Within r²SCAN-L, HfSiO4 in I41/amd (+0.5% biaxial strain in the (001) plane) is found to have a computed band gap of 5.57 eV. Measurements on unstrained HfSiO4 (amorphous) find a band gap of 6.0 eV.
Cs2GeClBr3 in Immm was studied in HSE06, where its computed band gap equals 1.89 eV.
Within WC, AuVF6 in R-3 (on the lattice of AgVF6) is found to have a computed band gap of 0.81 eV.
Within HSE06, AuPbSb in F-43m (at the lattice parameters of AuSnSb) is found to have a computed band gap of 0.00 eV.
Within r²SCAN0, LaAgSeTe in R-3m is found to have a computed band gap of 3.04 eV.
BaAgCrTe3 in P21/m (spins alternating (010) planes) was studied in HSE06, where its computed band gap equals 0.70 eV.
InGaS3 in P61 (uniaxially strained by -4.5% along [0001], zero transverse strain) was studied in HSE06, where its computed band gap equals 3.32 eV. As measured, unstrained InGaS3 (P61) has a band gap of 2.73 eV (imaging spectroscopic ellipsometry).
In4Se5S3 in Cm (Cm order with 44% unlike pairs) was studied in HSE06+D3, where its computed band gap equals 1.02 eV.
Within SCAN0, SiSe2 in I-42d is found to have a computed band gap of 4.03 eV. In experiments on SiSe2 (phase not stated), the band gap is 2.4 eV.
Cd3ZnS4 in P-43m was studied in GW (G0W0 from HSE06), where its computed band gap equals 2.72 eV.
Within HSE12, CsRbV2N4 in F-43m (-1.2% (001) biaxial strain) is found to have a computed band gap of 1.55 eV.
Within HSE06, Heusler Ni2CuSn (-2% (111) biaxial strain) is found to have a computed band gap of 0.00 eV.
AgCu2Sn4 in R-3m was studied in LDA, where its computed band gap equals 0.00 eV.
Within OFR2, LaAg2GeSb in P4/nmm is found to have a computed band gap of 0.00 eV.
dolomite-type MgCdC2O6 in R-3 (-3% uniaxial strain along [11-20]) was studied in HSE06, where its computed band gap equals 5.69 eV.
fcc Ar was studied in HSE06+D3, where its computed band gap equals 10.20 eV. In experiments on it, the band gap is 14.2 eV (fcc).